First-principles data

PW91 predicts that a freestanding sheet of KI (with the lattice vectors of TlI) has an ionisation energy of 5.86 eV. DFT-LDA gives Ge$_3$Si$_5$C$_4$ [P3m1] a cell volume per atom of 14.0 Å3/atom. DFT (PBEsol) predicts that a freestanding sheet of AlOCl (with the lattice vectors of VOCl) has an ionisation energy of 8.10 eV. DFT (PBEsol) gives NbVSi2 [Pmmm] a cell volume per atom of 14.2 Å3/atom. r2SCAN meta-GGA predicts that Hf$_5$ZrC$_2$N$_4$ [P$\bar{3}$m1] (remark: doubtful: it includes the strain energy of another functional's geometry) has a formation energy of -1.65 eV/atom. DFT (PBEsol) predicts that TiW$_2$NbO$_8$ [Pmmm] (under uniaxial strain of +2% in the [010] direction) has a cell volume per atom of 11.2 Å3/atom. PET-OMat-S (machine-learned potential) predicts that BAlAsSb [Pmm2] (remark: without LO-TO splitting) has a highest Γ-point phonon frequency of 539 1/cm. SevenNet-0 (machine-learned potential) gives YAl$_2$Si$_2$ [P$\bar{3}$m1] (2 GPa) a cell volume per atom of 19.7 Å3/atom. Experimentally, YAl2Si2 (P-3m1) at ambient pressure has a volume of 20.06 Å³/atom (diffraction). DFT (PBEsol) gives ScGaN$_2$ [R$\bar{3}$m] (+3% strain along [11$\bar{2}$0], no Poisson relaxation) a m$_e$* of 0.50 m_e. HSE06+D3(BJ) predicts that cubic BAs has a calculated direct gap E$_g$,dir of 4.098 eV. When it is measured, the smallest direct gap is 4.12 eV (298 K, ellipsometry). r2SCAN meta-GGA predicts that NbAl$_5$ [P6$_3$22] (under uniaxial strain of +1.6% in the [0001] direction) (remark: doubtful: the average over energy may be far from the value at the Fermi level itself, and can even change the other way) has a D(E) averaged from about 0.4 eV below to about 0.4 eV above E$_F$ of 0.476 states/eV per atom. DFT (PBEsol) gives a freestanding sheet of VWSe$_4$ (with the lattice vectors of MoWSe$_4$) (remark: doubtful) a spin polarisation of the electronic states near the Fermi level of -13.61 %. SevenNet-l3i5 (machine-learned potential) gives BaPbAl4Te8 [P422] (-3% biaxial strain in the (001) plane) an E$_{strained}$ − E$_{unstrained}$ of 8.958 meV/atom and an average in-plane normal stress (+ tensile, − compressive) of -1.451 GPa. r2SCAN meta-GGA gives TaNbP$_2$ [Imm2] a relative energy taking the Pmm2 atomic ordering with 25% unlike-species pairs as zero of -0.967 meV/atom. PBE+D3(BJ) predicts that PtSeTe [P3m1] (at 1.5 GPa) has a lattice parameter a of 3.911 Å, a unit-cell parameter c of 4.837 Å, a density of 10.41 g/cm³, a mean distance to the closest neighbouring atom of 2.602 Å, a smallest first-neighbour distance of selenium of 2.579 Å and a longest Se–X distance (X = first-shell neighbor) of 2.579 Å. PW91 gives zinc-blende CdTe [F-43m] (+2.4% uniaxial strain along [111]) a calculated energy band gap of 0.56 eV. As measured, unstrained CdTe (zincblende, F-43m) has a band gap of 1.43 eV (298 K). PBE+D3(BJ) gives MgHgS$_{10}$ [C2/m] a formation energy of -0.12 eV/atom. DFT (PBEsol) gives CoPtSi$_4$ [R$\bar{3}$m] a D(E) averaged from about 0.4 eV below to about 0.4 eV above E$_F$ of 0.225 states/eV per atom. SevenNet-l3i5 (machine-learned potential) predicts that Y2TiAlO6 [P4/mmm] (remark: without LO-TO splitting) has a highest Γ-point phonon frequency of 796 1/cm. DFT-LDA gives zircon-type BTaO$_4$ (remark: without LO-TO splitting) a highest Γ-point phonon frequency of 1027 1/cm. SevenNet-0 (machine-learned potential) gives Pt$_3$NiSi$_4$ [Cmc2$_1$] (biaxially strained by -3% in the (001) plane) a cell volume per atom of 14.4 Å3/atom. PET-OMat-S (machine-learned potential) gives LaInGa [P$\bar{6}$m2] (biaxially strained by +0.75% in the (10$\bar{1}$0) plane) a cell volume per atom of 27.3 Å3/atom. DFT (PBEsol) predicts that Ca$_4$Mg$_7$Zn [Amm2] (biaxially strained by +1% in the (001) plane) has a D(E) averaged from about 0.4 eV below to about 0.4 eV above E$_F$ of 0.667 states/eV per atom and an average in-plane normal stress (+ tensile, − compressive) of 0.640 GPa. HSE06@PBE predicts that a freestanding sheet of Sn$_3$S$_4$Se$_2$ (biaxially strained in plane by +1.5%) (remark: doubtful) has an electron affinity χ of 4.91 eV. r2SCAN meta-GGA gives Nb2Ge [P-3m1] (remark: doubtful: it includes the strain energy of another functional's geometry) a formation energy of -0.03 eV/atom. r2SCAN meta-GGA predicts that zinc-blende ZnS [F$\bar{4}$3m] has a cell volume per atom of 19.6 Å3/atom. As measured, ZnS (F-43m) has a volume of 20.51 Å³/atom (diffraction). PET-OMat-S (machine-learned potential) predicts that Sr$_4$MoFe$_3$O$_{12}$ [P4/mmm] has a cell volume per atom of 12.4 Å3/atom. PBE+rVV10L gives CoSe [P63/mmc] (+0.5% uniaxial strain along [0001]) (remark: doubtful) an average band velocity magnitude at E$_F$ of 3.164 10⁵ m/s. r2SCAN meta-GGA predicts that AuSn$_8$Sb [C222] has a longest Au–X distance (X = first-shell neighbor) of 2.952 Å. DFT (PBE) predicts that SnWSe$_4$ [P2/m] (2 GPa) has a D(E) averaged from about 0.2 eV below to about 0.2 eV above E$_F$ of 0.394 states/eV per atom. MACE-MPA-0 (machine-learned potential) predicts that TiN [Fm$\bar{3}$m] (with the lattice vectors of HfN) has a bulk modulus B of 118 GPa. As measured, unstrained TiN (cubic, Fm-3m) has a bulk modulus of 325 GPa. GFN1-xTB (tight binding) gives W3MoS7Se [P3m1] (-0.5% uniaxial strain along [1-100]) (remark: doubtful) a m$_e$* of 1.24 m_e.